Calculated properties

| Formula | Symmetry | lab value | Method | Result |
|---|---|---|---|---|
| cubic double perovskite Ba2FeMoO6 | - | volume 13.13 Å³/atom (diffraction) | r²SCAN+U | mean atomic volume 13.5 Å³ per atom |
| rhombohedral Li2GeAs | R-3m, rhombohedral | - | r2SCAN | mass density 3.60 g/cm³; cohesive energy of the solid 3.01 eV/atom; D(EF) 0.05 per eV per atom |
| monoclinic NaMnSe2 | Pm, monoclinic | - | r²SCAN+rVV10 | maximum on-site magnetic moment 4.06 μB; μ_0M_s 0.00 T |
| Cs3Cu3Sb2 | R-3m | - | r2SCAN | mass density 4.93 g/cm³; formation energy with respect to competing phases 87 meV per atom; cohesive energy of the solid 2.64 eV/atom |
| tetragonal SrAcMnFeO6 | P4/nmm, tetragonal | - | r²SCAN+U | ΔHf -2.72 eV/atom |
| tetragonal LiGaSe2 | I-42d, tetragonal | band gap 3.3 eV (powder, diffuse reflectance); LiGaSe2 (Pna21): density 4.24 g/cm³ (single crystal, calculated from X-ray cell) | HSEsol | computed direct band gap 3.18 eV; mass density 4.28 g/cm³; formation energy with respect to competing phases -80 meV per atom |
| trigonal Cu2MgS2 | P-3m1, trigonal | - | PBE | ΔHf -0.60 eV/atom |
| tetragonal AuInTe2 | P42/mbc, tetragonal | - | r²SCAN+rVV10 | shear modulus G 16 GPa; E 40 GPa |